{"formula": "monoclinic YSc4GaN6", "sg": "P2/m, no. 10", "case": "oxygen atom occupying a nitrogen lattice site (site 4 of 4), on 1 of 12 sublattice sites", "xc": "DFT (r2SCAN)", "substitution energy [eV]": -2.77}
{"formula": "orthorhombic Mn2Au3", "sg": "Fmmm, no. 69", "case": "neutral antisite manganese on the gold sublattice (14-fold site), 30-atom simulation cell, Mn-rich chemical potentials", "xc": "MACE-MPA-0 (machine-learned potential)", "formation energy [eV]": 0.86}
{"formula": "USi", "sg": "Pnma", "case": "(010) surface, 5.2 Å film", "xc": "BEEF-vdW", "net magnetic moment [μB per atom]": 0.94}
{"formula": "rhombohedral ZrTi6Sn2Si2", "sg": "R3m, no. 160", "xc": "hybrid DFT (HSE06)", "theoretical band gap [eV]": 0.00}
{"formula": "orthorhombic Ag2GeS3(100) surface", "sg": "Imm2, no. 44", "case": "thickness t = 7.6 Å", "xc": "PET-OMAD-S (machine-learned potential)", "surface energy [J/m²]": 0.25}
{"formula": "tetragonal tetraberyllium boride (Be4B)", "sg": "P4/nmm, no. 129", "case": "(100) surface plane, thickness t = 6.7 Å", "xc": "rev-vdW-DF2", "remark": "doubtful: it includes the strain energy of another functional's geometry", "surface energy [J/m²]": 2.25}
{"formula": "MgNiSi", "sg": "Pnma", "case": "(110) surface, 10.1 Å film", "xc": "DFT (PBEsol)", "surface energy [J/m²]": 1.83}
{"formula": "InAl4N5", "sg": "I-4", "case": "(100) surface, 3.5 Å film", "measured": "Al0.8In0.2N (alloy, P63mc): band gap 4.44 eV (film, in the basal plane, 300 K, spectroscopic ellipsometry)", "xc": "DFT (PBEsol)", "theoretical smallest direct gap [eV]": 0.374}
{"formula": "LaBrI2", "sg": "P21/m", "case": "(110) surface, 11.6 Å film", "xc": "DFT (r2SCAN)", "theoretical band gap [eV]": 2.57}
{"formula": "Mg3BN3", "sg": "P4/mmm", "case": "Pt substituting for B, 1 in 8", "xc": "DFT (r2SCAN)", "remark": "doubtful", "net spin moment of the cell [μB]": 3}
{"formula": "Y2NbIr3", "sg": "P63/mmc", "case": "Ta substituting for Nb, 1 in 6", "xc": "HSEsol", "density of states within about 0.4 eV of the Fermi level [states/eV per atom]": 0.513}
{"formula": "orthorhombic Sc2Se(100) surface", "sg": "Pnma, no. 62", "case": "thickness t = 3.6 Å", "xc": "hybrid DFT (HSE06)", "remark": "doubtful: it includes the strain energy of another functional's geometry", "surface energy [J/m²]": 0.91}
{"formula": "monoclinic CdHg2Zn2S5", "sg": "Cm, no. 8", "xc": "PET-OMat-S (machine-learned potential)", "shear modulus (Hill average) [GPa]": 22.02, "Young's modulus (Hill average) [GPa]": 58.50, "highest zone-centre vibration of the computed cell [cm⁻¹]": 297.9, "energy of mixing from Hg3Zn2S5 and Cd3Zn2S5 in the Cm structure [meV/atom]": 0.688, "Poisson's ratio (Hill average)": 0.329, "longitudinal speed of sound in a polycrystal [km/s]": 3.924}
{"formula": "tetragonal NbPt12Al3", "sg": "P4/mmm, no. 123", "case": "neutral vacant aluminum site (site 1 of 2), 32 atoms per supercell", "xc": "hybrid DFT (HSE06)", "density of states within about 0.4 eV of the Fermi level [states/eV per atom]": 0.443}
{"formula": "monoclinic CsKNa2Se2", "sg": "P21/m, no. 11", "xc": "DFT-LDA", "remark": "doubtful: it includes the strain energy of another functional's geometry", "formation energy [eV per atom]": -1.12}
{"formula": "Ba2FeTaO6", "sg": "Fm-3m", "case": "neutral Fe vacancy, 40-atom cell", "xc": "HISS", "remark": "not the ground state; doubtful: the moment doesn't fit the electron count, so bands are partly filled on this k-mesh", "theoretical widest gap near the Fermi level [eV]": 2.491, "theoretical gap between filled and empty levels [eV]": 0.000, "net spin moment of the cell [μB]": 17.15, "largest spin moment on one atom [μB]": 4.234}
{"formula": "hexagonal ZrCuAl(10-10) surface", "sg": "P-62m, no. 189", "case": "thickness t = 11.3 Å", "xc": "DFT (r2SCAN)", "density of states within about 0.2 eV of the Fermi level [states/eV per atom]": 0.752}
{"formula": "monoclinic MgAg8Sn2(110) surface", "sg": "C2/m, no. 12", "case": "thickness t = 7.9 Å", "xc": "WC", "theoretical band gap [eV]": 0.00}
{"formula": "LuScCF2", "sg": "C2/m", "xc": "hybrid DFT (HSE06)", "formation energy [eV per atom]": -2.59}
{"formula": "SrZn2O3", "sg": "Immm", "case": "Ga substituting for Zn, 1 in 18", "xc": "DFT (PBEsol)", "substitution energy [eV]": 0.03}
{"formula": "monoclinic ScRhPt2", "sg": "C2/m, no. 12", "xc": "hybrid DFT (HSE06)", "density of states within about 0.4 eV of the Fermi level [states/eV per atom]": 0.596}
{"formula": "chalcopyrite zinc tin arsenide", "case": "iron atom occupying a tin lattice site, on 1 of 10 sublattice sites", "xc": "r2SCAN+rVV10", "net spin moment of the cell [μB]": 4, "largest spin moment on one atom [μB]": 3.424}
{"formula": "Mn4Co5Cu3Al4", "sg": "P-43m", "xc": "DFT (r2SCAN)", "net magnetic moment [μB per atom]": 1.29}
{"formula": "hexagonal Ba2AgAuSb2", "sg": "P-6m2, no. 187", "case": "silicon atom occupying an antimony lattice site (next to 3 Ag), on 1 of 8 sublattice sites", "xc": "DFT (r2SCAN)", "lattice constant a [Å]": 4.769, "lattice constant c [Å]": 9.502, "mean distance from the doped site to its 3 nearest neighbours [Å]": 2.544, "change in volume per atom [%]": -1.150}
{"formula": "BaMg2Ag2Ga2", "sg": "R-3m", "case": "(10-11) surface, 11.6 Å film", "xc": "PET-MAD-S 1.6 (machine-learned potential)", "surface energy [J/m²]": 1.03}
{"formula": "orthorhombic B5N3P2", "sg": "Imm2, no. 44", "case": "carbon atom occupying a nitrogen lattice site (site 2 of 2), on 1 of 21 sublattice sites", "xc": "DFT (r2SCAN)", "lattice constant a [Å]": 2.816, "lattice constant b [Å]": 14.33, "lattice constant c [Å]": 3.974, "mean distance from the doped site to its 4 nearest neighbours [Å]": 1.638, "change in volume per atom [%]": -0.082}
{"formula": "RbTlAu2I4", "sg": "I222", "case": "(001) surface, 4.3 Å film", "xc": "HISS+SOC", "theoretical band gap [eV]": 3.91}
{"formula": "chalcopyrite-type zinc tin antimonide", "measured": "bulk modulus 52.6 GPa (polycrystal, from pulse-echo speeds of sound extrapolated to zero porosity)", "xc": "DFT (PBEsol)", "bulk modulus [GPa]": 47}
{"formula": "trigonal Ni2In3", "sg": "P-3m1, no. 164", "case": "iridium atom occupying a nickel lattice site, on 1 of 12 sublattice sites", "xc": "DFT (PBEsol)", "substitution energy [eV]": 0.16}
{"formula": "tetragonal SrScPt2Zn(100) surface", "sg": "I-4m2, no. 119", "case": "thickness t = 10.4 Å", "xc": "DFT (r2SCAN)", "theoretical band gap [eV]": 0.00}
{"formula": "trigonal KFeMo2O8(10-10) surface", "sg": "P-3m1, no. 164", "case": "thickness t = 9.8 Å", "xc": "r2SCAN+rVV10", "remark": "doubtful: it includes the strain energy of another functional's geometry", "surface energy [J/m²]": 1.84}
{"formula": "hexagonal SnAsSe3", "sg": "P63mc, no. 186", "case": "2D sheet, 3-layer", "xc": "MS-PBEl", "density of states within about 0.2 eV of the Fermi level [states/eV per atom]": 0.508}